Calculated properties

According to r²SCAN, Lu2Sc4WN8 [Cm] has a volume per atom of 12.4 Å3/atom.

According to r²SCAN, Nb$_2$O$_5$ [No. 62] has a volume per atom of 16.3 Å3/atom. In the lab, Nb2O5 (C2/c) shows a volume of 11.91 Å³/atom (diffraction).

At the r²SCAN level, Mg$_2$SnSe$_4$ [No. 10] shows a volume per atom of 23.5 Å3/atom.

At the r²SCAN+rVV10 level, AlP [No. 61] shows a volume per atom of 21.3 Å3/atom.